| compound | space group | case | theory | remark | calculated E_g [eV] | observed |
|---|---|---|---|---|---|---|
| AlB3N4 | Pm, no. 6 | -0.5% axial strain in the [001] direction | TASK | - | 4.16 | - |
| kawazulite (Bi2Te2Se) | - | - | PBE0 | - | 1.19 | band gap = 0.3 eV (n-type) |
| CdVO3 | Cmcm, no. 63 | - | hybrid DFT (HSE06) | - | 2.95 | - |
| RbOsF6 | R-3m, no. 166 | - | HSE06+SOC | - | 3.28 | - |
| Ta3Al2Si4 | C2, no. 5 | lattice parameters set to Mo3Al2Si4 values | hybrid DFT (HSE06) | - | 0.00 | - |
| CsRb2InBr2Cl2 | P2/m, no. 10 | - | DSH | - | 5.74 | - |
| Sc3CuGa2AlGe2 | Amm2, no. 38 | - | DFT (PBEsol) | - | 0.00 | - |
| W4NbMo3 | Cm, no. 8 | - | hybrid DFT (HSE06) | - | 0.00 | - |
| 3R-NbS2 | R3m | - | DFT (r2SCAN) | - | 0.00 | NbS2 (2H, P63/mmc): band gap = 0 eV (a metal, no gap) |
| CoRh4Al5 | P4/m, no. 83 | - | HSE12s+SOC | - | 0.00 | - |
| half-Heusler ScNiSb | F-43m | - | DFT (PBEsol) | - | 0.26 | band gap = 0.38 eV (Arrhenius fit of resistivity) |
| ordered CdSnP1.5Sb0.5 | C2, no. 5 | under biaxial strain of +4.5% in the (010) plane | hybrid DFT (HSE06) | - | 0.37 | - |
| Ga5PN3Sb | Imm2, no. 44 | - | optPBE-vdW | - | 0.00 | - |
| ordered Ba0.5Sr0.5Au2AgZn2 | C2/m, no. 12 | under 6 GPa pressure | hybrid DFT (HSE06) | - | 0.00 | - |
| PoGa2S4 | I4/m | - | r²SCAN+D3(BJ) | - | 1.97 | - |
| AlSiTe3 | C2/m, no. 12 | lattice parameters set to InSiTe3 values | r²SCAN+SOC | - | 1.32 | - |
| Sn2SiS2Se4 | P3m1, no. 156 | under 1 GPa pressure | DFT (LDA) | doubtful: the gap is so narrow that the bands may be crossed or inverted | 0.09 | - |
| MgScNO | P4/mmm | at 3 GPa | mBJ | - | 1.91 | - |
| SrZn2AlSi | Imm2, no. 44 | lattice parameters set to CaZn2AlSi values | HSEsol | - | 0.00 | - |
| CaMg2Al2 | I4/mmm, no. 139 | - | hybrid DFT (HSE06) | - | 0.00 | - |
| B1 CdS | - | under biaxial strain of +3% in the (111) plane | DFT (LDA) | - | 0.00 | unstrained CdS (P63mc): band gap = 2.42 eV (bulk) |
| In4GaSb3Te3 | Pmm2, no. 25 | - | DFT (PBEsol) | - | 0.00 | - |
| ordered Ge0.25Si0.75 | Cmme, no. 67 | - | DFT (PBEsol) | doubtful: the gap is so narrow that the bands may be crossed or inverted | 0.04 | - |
| Zr2GeN | P63/mmc, no. 194 | - | rev-vdW-DF2 | - | 0.00 | - |
| PtAg2Au | P4/mmm | - | hybrid DFT (HSE06) | - | 0.00 | - |
| BiGaO2S | P4mm, no. 99 | - | DFT (LDA) | - | 1.20 | - |
| ordered In0.75Ga0.25Se0.25S0.75 | Pm, no. 6 | under biaxial strain of -1% in the (001) plane | DFT (r2SCAN) | - | 1.75 | - |
| SrAg2S2 | I41/amd, no. 141 | -2% axial strain in the [110] direction | M08-SO | - | 4.73 | - |
| Mg4IrPtAl2 | P-6m2, no. 187 | - | rev-vdW-DF2 | - | 0.00 | - |
| AgCu2SbTe4 | I-42m, no. 121 | - | PBEsol+D3(BJ) | - | 0.00 | - |
| Pt6AuBi | Fm-3m, no. 225 | - | hybrid DFT (HSE06) | - | 0.00 | - |
| Zr3AlC | Pm-3m, no. 221 | - | rev-vdW-DF2 | - | 0.00 | - |